Computed values

| Crystal | Symmetry | Case | Method | Remark | Result | lab value |
|---|---|---|---|---|---|---|
| PtTe2 | C2/m | - | optB88-vdW | - | calculated band gap 0.00 eV | PtTe2 (layered 1T, P-3m1): band gap = 0.5 eV (monolayer, scanning tunneling spectroscopy) |
| CoNiSi4 | P4/mmm | (1 0 1) surface plane, thickness t = 6.2 Å | PBEsol | - | surface energy 1.50 J/m2 | - |
| C2SiZr | P6_3mc | - | PBEsol | doubtful | mean electronic relative permittivity 14.56; long-wavelength refractive index (mean over directions) 3.816 | - |
| MoReS4 | Cm | - | PBE+D3(BJ) | - | mean spacing of the layers 6.000 Å | - |
| CuTe | - | Cl substituting for Te in a sheet, 25% Cl | rSCAN | - | density of states within about 0.4 eV of the Fermi level 0.500 states/eV per atom | - |
| PdSe | P6_3/mmc | (11-20) surface plane, thickness t = 5.7 Å | PET-MAD-S 1.6 (machine-learned potential) | - | surface energy 0.49 J/m2 | - |
| Ba2HfO6Pb | P4/mmm | - | PBEsol | - | lattice constant a 5.955 Å; lattice constant c 4.224 Å; density 8.383 g/cm³; mean distance to the nearest neighbour 2.255 Å; mean distance from Ba to its 12 nearest neighbours 2.981 Å | - |
| Ag2O3 | Fdd2 | neutral Ag vacancy, 30-atom cell | PBEsol | doubtful | largest spin moment on one atom 0.851 μB | - |
| wurtzite ZnS | P63mc | As substituting for S, 1 in 18 | LDA | doubtful: it includes the strain energy of another functional's geometry | substitution energy 2.91 eV | - |
| Cu2Sb-type AlGeMn | - | (0 0 1) surface plane, thickness t = 5.8 Å | PBE | - | net moment 0.77 μB/atom | - |
| NiSi | - | (001) film, about 9 Å thick, with Ir for the outermost Ni | PBEsol | - | mean distance to the nearest neighbour 2.336 Å; height between the outermost atoms 7.786 Å; distance from a replaced site to the nearest atom of the rest of the film 2.331 Å | - |
| AlGaIn2P4 | Cm | (0 1 0) surface plane, thickness t = 6.0 Å | HSE06@PBE | - | ionization energy 5.98 eV | - |
| SiTi | - | thin (100)-oriented layer, thickness ≈ 10 Å, V substituted for the outermost Si | PBEsol | doubtful | distance from a replaced site to the nearest atom of the rest of the film 2.046 Å | - |
| C2TaY | R-3m | Nb substitutional on Ta (NbTa), sublattice concentration 1/7 | r2SCAN | - | density of states within about 0.4 eV of the Fermi level 0.165 states/eV per atom | - |
| Na4SSe | P4/mmm | - | HSE06@PBE | - | calculated band gap 3.17 eV | - |
| CHfNZr | R3m | (11-20) surface plane, thickness t = 4.9 Å | PBEsol | - | density of states within about 0.2 eV of the Fermi level 0.377 states/eV per atom | - |
| Ge2RbRu2 | Fddd | (0 1 0) surface plane, thickness t = 10.6 Å | PBE | - | surface energy 1.14 J/m2 | - |
| C2GeSi | I-42d | (1 1 0) surface plane, 6.4 Å film with H-terminated surfaces | HSE06@PBE | - | calculated band gap 3.51 eV | - |
| GeSb2Se2Te2 | R3m | Zn substitutional on Sb (ZnSb) (next to 6 Se), sublattice concentration 1/8 | rVV10 | - | substitution energy -0.14 eV | - |
| GeMgN2 | R3m | (11-20) surface plane, thickness t = 4.8 Å | LDA | - | ionization energy 5.33 eV | - |
| rutile-type IrO2 | - | - | LDA | - | density of states within about 0.4 eV of the Fermi level 0.477 states/eV per atom | - |
| AgBiP2Se6 | - | neutral P-site vacancy (VP) (site 1 of 2) in a sheet, cell size N_atoms = 30 | r2SCAN | - | work function 5.59 eV | - |
| Ba2CaO6W | I4/m | K substitutional on Ba (KBa), sublattice concentration 1/6 | PBE | doubtful: it includes the strain energy of another functional's geometry | substitution energy 4.25 eV | - |
| AgCuSn | I4/mmm | - | PBE | - | bulk modulus 69 GPa | - |
| C2N2Nb3V | P-6m2 | (11-20) surface plane, thickness t = 3.6 Å | PBE | - | calculated band gap 0.00 eV | - |
| AlGa5Se3Te3 | - | freestanding sheet | PBE | doubtful | electron affinity 3.86 eV | - |
| CdGeO6SiZn | R3 | - | rSCAN | doubtful: it includes the strain energy of another functional's geometry | energy of formation -1.97 eV/atom | - |
| Al2AsGa2N3 | Cm | (0 1 0) surface plane, thickness t = 6.8 Å | PBEsol | - | ionization energy 5.20 eV | - |
| ideal beta-cristobalite GeO2 | - | - | PBE | - | calculated band gap 2.58 eV | GeO2 (rutile, P42/mnm): band gap = 4.68 eV |
| zinc-blende AlP | - | neutral Al-site vacancy (VAl), 54-atom cell, P-rich growth conditions | PET-OMat-S (machine-learned potential) | - | defect formation energy 3.86 eV | - |
| CoWP | Pnma | (001) surface, 13.4 Å film | PBEsol | - | density of states within about 0.2 eV of the Fermi level 0.673 states/eV per atom | - |
| Al2CuNi | P4/mmm | (1 1 0) surface plane, thickness t = 10.2 Å | WC | - | work function 4.73 eV | - |